Calculated properties

Q: What does DFT (r2SCAN) give for ordered ZnS$_{0.5}$Se$_{0.5}$ (P$\bar{4}$m2) (remark: doubtful: it includes the strain energy of another functional's geometry)?
A: The E − E(P63mc) is -4.42 meV per atom.

Task: estimate the DFT (LDA) result for ordered InSe$_{0.75}$S$_{0.25}$ (P3m1).
Answer: C$_{33}$ 35.20 GPa and C$_{44}$ 10.64 GPa

Task: estimate the DFT (r2SCAN) result for Sr$_2$RuO$_2$S$_2$ (Imm2) (+1% biaxial strain in the (001) plane) (remark: doubtful: the average over energy may be far from the value at the Fermi level itself, and can even change the other way).
Answer: near-Fermi-level density of states (DOS, window half-width ≈ 0.2 eV) 0.470 states/eV per atom

Task: estimate the DFT (PBEsol) result for CrNbSe$_4$ (Cmmm).
Answer: E$_f$ -0.5 eV atom⁻¹

Task: estimate the DFT (PBEsol) result for ordered Ge$_{0.5}$Si$_{0.5}$O$_2$ (Cmmm) (+2% uniaxial strain along [001]) (remark: without LO-TO splitting).
Answer: maximum zone-center phonon frequency (no LO-TO splitting) 874 cm^-1

Task: estimate the SCAN result for BiGaS2Te (Imm2).
Answer: theoretical lowest direct bandgap 1.445 eV

Q: What does DFT (PBE) give for ordered In$_{0.5}$Ga$_{0.5}$As (P4/mmm)?
A: The mean atomic volume is 22 A^3/atom.

As measured, TaB2 (P6/mmm) has a volume of 8.93 Å³/atom (diffraction).
Q: What does DFT (PBEsol) give for AlB2-type TaB$_2$?
A: The mean atomic volume is 9 A^3/atom.

When Pd (Fm-3m) is measured, the Poisson's ratio is 0.393 (polycrystal, 291 K, pure, cast), the longitudinal speed of sound is 4.68 km/s (polycrystal) and the transverse speed of sound is 1932 m/s, or 1.932 km/s (polycrystal, 293 K). When Pd (phase not stated) is measured, the Debye temperature is 275 K (calorimetric, at T about half the Debye temperature).
Q: What does PET-OMAD-S (machine-learned potential) give for hexagonal close-packed Pd?
A: The C$_{44}$ is 28.78 GPa, the ν$_{VRH}$ is 0.417, the polycrystalline longitudinal elastic wave velocity v$_l$ is 4.465 km/s, the aggregate shear-wave velocity V$_S$ is 1.682 km/s and the θ$_D$^el is 232.5 K.

Task: estimate the vdW-DF-cx result for BaSrRu$_2$O$_6$ (Amm2) (+0.5% uniaxial strain along [001]).
Answer: near-Fermi-level density of states (DOS, window half-width ≈ 0.2 eV) 0.667 states/eV per atom, strain energy per atom 0.181 meV per atom and σ (uniaxial, tension positive) 0.792 GPa

Q: What does GW (G0W0@PBEsol) give for ordered CdS$_{0.5}$Se$_{0.5}$ (P$\bar{4}$m2)?
A: The theoretical lowest direct bandgap is 1.238 eV.

Task: estimate the DFT (PBEsol) result for wurtzite BN (+1.6% biaxial strain in the (10-10) plane).
Answer: strain energy per atom 9.123 meV per atom and mean biaxial stress (tension positive) 15.55 GPa

Q: What does PET-OMat-S (machine-learned potential) give for Nb$_5$As$_6$ (P6$_3$/mcm)?
A: The mean atomic volume is 19 A^3/atom.

Q: What does DFT (PBEsol) give for NbNiSi$_4$ (R$\bar{3}$m)?
A: The volumetric mass density is 4.992 g/cc, the mean NN distance is 2.348 Å, the lattice constant a is 3.658 Å, the lattice parameter c is 22.73 Å and the ⟨d$_{NN}$⟩ (Nb site, 8-fold coordination) is 2.647 Å.

Task: estimate the PBE+D3(BJ) result for MoNbSe$_4$ (P$\bar{6}$m2).
Answer: E$_f$ -0.8 eV atom⁻¹

Experimentally, unstrained LiBO2 (P21/c) has a volume of 9.26 Å³/atom (diffraction).
Task: estimate the DFT (PBEsol) result for α-LiBO$_2$ (-0.75% uniaxial strain along [001]).
Answer: mean atomic volume 9 A^3/atom

Q: What does DFT (PBEsol) give for Hf$_2$Ti$_2$CN$_3$ (R$\bar{3}$m)?
A: The mean atomic volume is 11 A^3/atom.

Task: estimate the DFT (PBE) result for BeHgS$_2$ (P4/mmm).
Answer: mean atomic volume 18 A^3/atom

Task: estimate the DFT (PBE) result for ordered InP$_{0.75}$Sb$_{0.25}$ (Amm2) (+2.4% uniaxial strain along [010], other dimensions held).
Answer: mean NN distance 2.639 Å, shortest P–neighbor distance in the first coordination shell 2.598 Å and maximum first-shell bond length around phosphorus 2.699 Å

Task: estimate the MACE-MPA-0 (machine-learned potential) result for VWO$_5$ (Pmn2$_1$).
Answer: B$_0$ 132 GPa

Q: What does PET-OMAD-S (machine-learned potential) give for CuAu-ordered AlGaN2 (P-4m2)?
A: The mean atomic volume is 11 A^3/atom.

Task: estimate the PET-OMat-S (machine-learned potential) result for HfNbO₆Pb₂ (P4/mmm) (at 9 GPa).
Answer: mean atomic volume 13 A^3/atom

Task: estimate the DFT (r2SCAN) result for PbSnSSe (Amm2).
Answer: theoretical lowest direct bandgap 1.109 eV

Task: estimate the r2SCAN+D3(BJ) result for Nb2WMoSe8 (Pmm2) (+1% biaxial strain in the (010) plane).
Answer: lattice constant a 3.411 Å, unit-cell edge length b 12.83 Å, lattice parameter c 5.911 Å, volumetric mass density 7.045 g/cc, mean NN distance 2.550 Å and shortest Se–neighbor distance in the first coordination shell 2.531 Å